Computed values

Pd2InSb [#123], Al substitutional on Sb, Al doping level: 25%
functional: DFT-PBEsol
N(E) within ~0.4 eV of E_F: 0.346 states/eV per atom

YNbO4 [#4]
functional: MACE-MPA-0 (machine-learned potential)
volume per atom: 12.5 Å^3/atom
experiment: YNbO4 (C2/c): volume 12.36 Å³/atom (diffraction)

WSSe [#160], freestanding sheet, layer count 2
functional: HSE06@PBE
remark: doubtful
CBM depth below vacuum: 4.25 eV

ZrTiHf2C2N2 [P4/mmm], neutral Hf vacancy, 32-atom cell, from the pure elements
functional: PET-MAD-S 1.6 (machine-learned potential)
formation energy: 6.44 eV

Tl3Pb(0001) [#194], film thickness 11.2 Å
functional: PET-OMAD-S (machine-learned potential)
surface energy σ: 0.33 J m⁻²

fcc Th(110), film thickness 5.3 Å
functional: WC
N(E) within ~0.2 eV of E_F: 2.069 states/eV per atom

ordered Zr0.5Ti0.5Si(100) [#31], film thickness 7.5 Å
functional: DFT-PBEsol
calculated band gap: 0.00 eV

ordered GeSe0.5Te0.5 [#26], freestanding sheet, 1-layer-thick film
functional: DFT (LDA)
remark: doubtful: it includes the strain energy of another functional's geometry
ΔE_f: 0.01 eV atom⁻¹

Al3N2P [P3m1], Cd substituting for Al (next to 1 N), 16.7% Cd
functional: DFT-PBE
a-axis length: 3.263 Å
unit-cell edge length c: 8.963 Å
relative change in mean atomic volume: 2.275 %

Ti3Ag [#44]
functional: DFT-PBE
ΔE_f: 0.08 eV atom⁻¹

O3-NaCoO2 [R-3m]
functional: DFT-PBE
calculated width of the largest electronic gap close to E_F: 0.994 eV
calculated energy gap between occupied and unoccupied states: 0.994 eV

Sn2Pb3Se4Te [I4mm], neutral Pb vacancy (next to 5 Se and 1 Te), 30-atom cell, from the pure elements
functional: DFT (LDA)
formation energy: 2.13 eV

WMo2S6 [#8]
functional: DFT-PBE
calculated band gap: 0.85 eV

rocksalt ScN, Ga substitutional on Sc, 1/16 substitution
functional: PET-OMAD-S (machine-learned potential)
ΔE_sub: 4.32 eV

FeB-type TiSi [#62]
functional: DFT-PBE
N(E) within ~0.4 eV of E_F: 0.421 states/eV per atom

antifluorite Li2S [Fm-3m], (111) surface, 16.4 Å film
functional: HSE06@PBE
calculated direct gap E_g,dir: 4.401 eV

Te2GeO6 [#14], P substitutional on O (site 2 of 3), 1/24 substitution
functional: DFT-PBEsol
total spin magnetic moment of the cell: 1 μB
maximum spin magnetic moment on a single atom: 0.379 μB

NaFeAs [#129], Co substitutional on Fe, 1/8 substitution
functional: rSCAN
N(E) within ~0.4 eV of E_F: 0.455 states/eV per atom

Cu2NI [C2], (100) surface, 9.3 Å film
functional: RPBE
valence band maximum below the vacuum level: 5.63 eV

ordered Hf0.5Ti0.5O2 [#51], Nb substitutional on Ti, 1/4 substitution
functional: DFT (r2SCAN)
remark: doubtful
total spin magnetic moment of the cell: 0.266 μB
maximum spin magnetic moment on a single atom: 0.333 μB

Fe3Ni2 [Immm], (001) surface, 6.7 Å film
functional: vdW-DF-cx
N(E) within ~0.2 eV of E_F: 1.035 states/eV per atom
spin polarization near E_F: -64.35 %
maximum spin magnetic moment on a single atom: 2.595 μB

InMnO3 [#194]
functional: DFT (r2SCAN)
remark: not the ground state
N(E) within ~0.4 eV of E_F: 0.096 states/eV per atom
spin polarization near E_F: 94.24 %
maximum spin magnetic moment on a single atom: 3.268 μB
experiment: InMnO3 (P63cm): ordered moment 3.25 μB (for Mn, at 1.5 K, by neutron diffraction, on a powder)

hexagonal close-packed Ag(0001), film thickness 21.1 Å
functional: DFT (LDA)
remark: doubtful: it includes the strain energy of another functional's geometry
surface energy σ: 1.16 J m⁻²
experiment: Ag (Fm-3m): mean surface energy 1.14 J/m² (crystal-vapour)

AuCuSb(010) [#25], film thickness 10.5 Å
functional: r2SCAN+SOC
remark: doubtful: it includes the strain energy of another functional's geometry
surface energy σ: 0.60 J m⁻²

W3MoS4TeSe3 [#6]
functional: r2SCAN+D3(BJ)
ρ_calc: 7.973 g/cm^3
⟨d_NN⟩: 2.463 Å
a-axis length: 5.639 Å
b-axis lattice constant: 3.260 Å
unit-cell edge length c: 12.92 Å
lattice angle β of the conventional cell: 90.62 degrees

gray As [#166], freestanding sheet, 1-layer-thick film
functional: hybrid DFT (HSE06)
calculated direct gap E_g,dir: 2.858 eV
experiment: bulk As (Cmce): band gap 0.29 eV (quoted from a scanning tunnelling study)

HfSnSeS3 [#12]
functional: LDA (VWN)
calculated band gap: 0.00 eV

InAlN2 [P3m1], Cd substituting for Al (site 1 of 3), 1 in 9
functional: PET-OMat-S+D3(BJ) (machine-learned potential)
ΔE_sub: 4.10 eV

ordered ZnS0.5Se0.5 [#26]
functional: DFT-PBE
volume per atom: 21.9 Å^3/atom

Fe2Co3Pt3 [P-4m2], Cu substituting for Fe (next to 8 Co and 4 Pt), 12.5% Cu
functional: DFT-PBEsol
N(E) within ~0.4 eV of E_F: 0.999 states/eV per atom
spin polarization near E_F: -41.07 %
total spin magnetic moment of the cell: 44.4 μB
maximum spin magnetic moment on a single atom: 2.925 μB

HfSnSi2O8 [#119], Ga substitutional on Si (site 2 of 2), 1/6 substitution
functional: PET-OMat-S (machine-learned potential)
ΔE_sub: 4.91 eV

In2Bi [#194], neutral Bi-on-In antisite defect (14-fold site), 36-site supercell, μ_In at the In-rich limit
functional: r2SCAN+D4
remark: doubtful: it includes the strain energy of another functional's geometry
formation energy: 0.21 eV